Simulation summary

Formula  Space group  System  Functional  Remark  Result  experimental value
monoclinic NbScO₄  C2/c, No. 15  -  SevenNet-0 (machine-learned potential)  -  ΔHf -3.0 eV per atom  -
trigonal W₃TiHf₂C₂  P3m1, No. 156  (0001) biaxial strain, ε = +1.5%  SCAN+rVV10  -  DOS within ~0.2 eV of EF 0.906 states/eV per atom  -
In7Te10  R32  +1.5% biaxial strain in the (0001) plane  PBEsol  -  computed min. direct gap 0.848 eV  -
orthorhombic PtCu₃Ag₃  Cmcm, No. 63  (100) biaxial strain, ε = -0.5%  optPBE-vdW  -  DOS within ~0.4 eV of EF 0.304 states/eV per atom; total energy per atom referenced to zero strain 0.410 meV per atom; direction-averaged in-plane stress σip (positive for tension) -0.793 GPa  -
LaCuGa3  I4mm  -1% uniaxial strain along [110]  PBEsol  -  computed band-gap energy 0.0 eV  unstrained LaCuGa3 (I4mm): band gap = 0 eV (a metal, no gap)
tetragonal GaKSiS₄  I4̄, No. 82  ordered, space group I4̄, 100% unlike pairs  r2SCAN  -  average volume per atom 25 Å^3/atom  -
monoclinic Zn₂CdMgTeSe₃  Pm, No. 6  -  LDA  doubtful: it includes the strain energy of another functional's geometry  ΔHf -0.6 eV per atom  -
tetragonal NbHf₄C₄  I4/m, No. 87  (001) biaxial strain, ε = -3%  LDA (VWN)  -  DOS within ~0.2 eV of EF 0.452 states/eV per atom  -
tetragonal Al₃Fe₄Mn  P4/mmm, No. 123  -1% axial strain in the [001] direction  PBEsol  doubtful  total energy per atom referenced to zero strain 0.747 meV per atom  -
tetragonal Pd₅VSi  P4/mmm, No. 123  -  LDA+SOC  -  net magnetization 0.2 Bohr magnetons per atom  -
orthorhombic HfO₂  Pbcn, No. 60  -0.75% axial strain in the [001] direction  HSE06  -  computed band-gap energy 6.4 eV  HfO2 (phase not stated): band gap = 6.0 eV (gate dielectric)
tetragonal Ni₄Rh  I4/mmm, No. 139  -  rVV10  -  speed of sound (longitudinal, polycrystalline) 5.849 km s⁻¹; polycrystalline transverse sound velocity 3.156 km s⁻¹; Debye temperature derived from elastic moduli 459.4 K  -
rhombohedral SnSb₂Te₄  R3̄m, No. 166  +1.5% [11̄00] uniaxial strain, lateral dimensions fixed  OFR2  -  computed band-gap energy 0.3 eV  -
tetragonal Ru₃WNbTi  P4mm, No. 99  -  PET-MAD-S 1.6 (machine-learned potential)  -  lowest ω_opt(Γ) (< 0 if imaginary) 59.22 cm⁻¹  -
MnFeNi4Ga2  P4/mmm  +3% uniaxial strain along [001], other dimensions held  PBEsol  -  DOS within ~0.2 eV of EF 0.703 states/eV per atom; spin polarization near EF -45.12 %; max. atomic spin moment ms 3.241 Bohr magnetons; σ_uniaxial (tensile > 0) 6.633 GPa  -
rhombohedral TaLi₇O₆  R3, No. 146  -  HSE06+BSE  -  median energy of optical transitions 8.675 eV  -
rhombohedral CdFe₆Si  R3̄m, No. 166  FM  PBEsol  -  DOS within ~0.2 eV of EF 0.884 states/eV per atom; spin polarization near EF -41.28 %; max. atomic spin moment ms 2.379 Bohr magnetons  -
SnSi3O8  C2  +4.5% biaxial strain in the (001) plane, other dimensions held  r2SCAN  doubtful: the cells may differ in a second way, such as a distortion that only some of them made, so their differences needn't come from the stated change  hole effective mass (harmonic mean over directions) 4.685 m₀; total energy per atom referenced to zero strain 3.172 meV per atom  -
rhombohedral IrO₃  R3̄c, No. 167  -  HSE06  -  computed band-gap energy 0.0 eV  -
BaCaMo2O8  I-4  -  PBEsol  -  K0 70 GPa  -
LiSr2AgP2  P-6m2  -  AM05  -  C33 75.57 GPa; C44 36.53 GPa; VRH Poisson's ratio 0.209; speed of sound (longitudinal, polycrystalline) 4.931 km s⁻¹; polycrystalline transverse sound velocity 2.992 km s⁻¹; Debye temperature derived from elastic moduli 350.0 K  -
rhombohedral Sc₂Bi₂BaS₇  R32, No. 155  -  SevenNet-l3i5 (machine-learned potential)  -  lowest ω_opt(Γ) (< 0 if imaginary) -46.36 cm⁻¹  -
trigonal Sn₄Rh  P3₁21, No. 152  under an applied pressure of 1 GPa  r²SCAN+D3(BJ)-ATM  -  DOS within ~0.4 eV of EF 0.282 states/eV per atom  -
C24H16S2  P21/c  at 2 GPa  r²SCAN+D3(BJ)-ATM  -  average volume per atom 9 Å^3/atom  C24H16S2 (P21/c) at ambient pressure: volume = 10.14 Å³/atom (293 K, diffraction)
rhombohedral In₂LaKCl₆  R3, No. 146  -  r2SCAN  -  average volume per atom 35 Å^3/atom  -
tetragonal Bi₃Ca₇O₂  I4/mmm, No. 139  -  TM  -  DOS within ~0.4 eV of EF 0.400 states/eV per atom  -
rhombohedral Al₆GaSb₄As₃  R3m, No. 160  (0001) biaxial strain, ε = -1.5%  PBEsol  -  electron effective mass m* 0.08 m₀  -
orthorhombic LuGeSi  Cmcm, No. 63  -  PBEsol  -  average volume per atom 19 Å^3/atom  -
orthorhombic Li₂RbBrCl₂  Immm, No. 71  +1.6% [010] uniaxial strain, lateral dimensions fixed  HSE06  -  computed min. direct gap 6.041 eV  -
W3Ge  Pm-3n  -  N12  -  K0 284 GPa  -
V3Mo2Cr4  P-3m1  -  BEEF-vdW  -  DOS within ~0.2 eV of EF 0.595 states/eV per atom  -
In2GaAlN4  Imm2  +2% biaxial strain in the (001) plane, other dimensions held  HSE06  -  computed min. direct gap 1.542 eV; total energy per atom referenced to zero strain 10.15 meV per atom; direction-averaged in-plane stress σip (positive for tension) 6.115 GPa  -